compound  space group  system  theory  volume [Å^3/atom]  experimental value
tetragonal YbCoIn<sub>5</sub>  P4/mmm  -  DFT-r2SCAN  21.9  volume 22.07 Å³/atom (diffraction)
monoclinic KSc<sub>2</sub>F<sub>7</sub>  C2  no spin  r²SCAN+U  17.4  -